Crystal	Symmetry	Case	Theory	Result	experiment
Ca2AlO3Br	#129	-	DFT (r2SCAN)	modulus of rigidity 33 GPa; elastic modulus 79 GPa	-
Ag3InGa2Se6	#82	P_i center	r2SCAN+rVV10, against HSE06's band edges	position of the defect's donor level below E_CBM 0.76 eV; defect acceptor level above the valence band edge 0.73 eV; deepest defect level measured from the nearest band edge 0.54 eV	-
Gd2Zr2N3	#12	-	DFT (r2SCAN)	net spin moment 0.0 μB per atom	-
BaCu3Se3	#223	-	r2SCAN+rVV10	D_calc 6.12 g/cm³; signed distance to the hull of all other phases (positive above) 22 meV per atom; cohesive energy (E_coh) 4.05 eV atom⁻¹; DOS at E_F 0.24 per eV per atom	-
Fe7Al	P4/mmm	-	DFT (r2SCAN)	D_calc 7.16 g/cm³; cohesive energy (E_coh) 4.57 eV atom⁻¹; DOS at E_F 0.525 per eV per atom	-
CaScIn6	#123	-	DFT (r2SCAN)	D_calc 6.68 g/cm³; signed distance to the hull of all other phases (positive above) 26 meV per atom; cohesive energy (E_coh) 2.96 eV atom⁻¹; DOS at E_F 0.48 per eV per atom	-
RuSi4P4	#1	-	hybrid DFT (HSE06)	theoretical E_g (direct) 2.42 eV; theoretical band gap with SOC 2.19 eV; D_calc 3.74 g/cm³; signed distance to the hull of all other phases (positive above) -80 meV per atom	optical gap 1.9 eV (at an unstated temperature, by diffuse reflectance)
CeThN2	#166	-	r2SCAN+rVV10	D_calc 9.86 g/cm³; signed distance to the hull of all other phases (positive above) 2 meV per atom; cohesive energy (E_coh) 6.86 eV atom⁻¹; DOS at E_F 0.58 per eV per atom	-
PbGa2Te2Se2	#66	-	HSEsol	E_f -0.5 eV atom⁻¹	-
orthorhombic Cu2ZnSiS4	-	-	the study of doping limits (r2SCAN, against HSE06's band edges)	E_C − E_F at the n-type doping limit 1.502 eV; E_F − E_V at the p-type doping limit 0.14 eV	-
Cu2GeTe3	#9	-	r2SCAN+rVV10	average volume per atom 26 A^3/atom	-
Sr2PbO4-type Cd2SnO4	-	-	G0W0@r2SCAN	theoretical E_g^G₀W₀ 2.21 eV	-
Sm3ThAs4	Cmmm	-	r2SCAN+rVV10	E_f -1.8 eV atom⁻¹	-
Ag2CdSiSeS3	#7	-	hybrid DFT (HSE06)	E_f -0.5 eV atom⁻¹	-
ScV3O9	#15	-	r2SCAN+rVV10	average volume per atom 16 A^3/atom	-
NiSi64	#166	H_i center	r2SCAN, against HSE06's band edges	position of the defect's donor level below E_CBM 0.47 eV; deepest defect level measured from the nearest band edge 0.43 eV; defect acceptor level above the valence band edge 0.66 eV; E_f(H_i⁺, E_F = E_VBM) 1.28 eV	-
Sr3Al3N5	#2	-	DFT (r2SCAN)	D_calc 4.26 g/cm³; signed distance to the hull of all other phases (positive above) -3 meV per atom; cohesive energy (E_coh) 4.94 eV atom⁻¹	-
Ga2SnTe	#122	-	HSE06 with spin-orbit coupling	minimum direct gap minus fundamental gap from HSE06 with spin-orbit coupling 0.00 eV; HSE06 band gap reduction due to spin-orbit coupling 0.20 eV	-
K2PtTe2	#71	-	DFT (r2SCAN)	E_f -1.0 eV atom⁻¹	-
Pt9Zn2Sb	#123	-	DFT (LDA)	average volume per atom 15 A^3/atom	-
Cu7Au5	P4/mmm	(113) surface	DFT (r2SCAN)	surface energy γ 1.2 J/m2	-
Y3CoO6	#36	-	r2SCAN+rVV10	compression modulus 147 GPa	-
CaAl2Si2	#139	(116) facet	DFT (r2SCAN)	surface energy γ 0.5 J/m2	-
Ca3C3Cl2	#63	-	DFT (r2SCAN)	net spin moment 0.0 μB per atom	-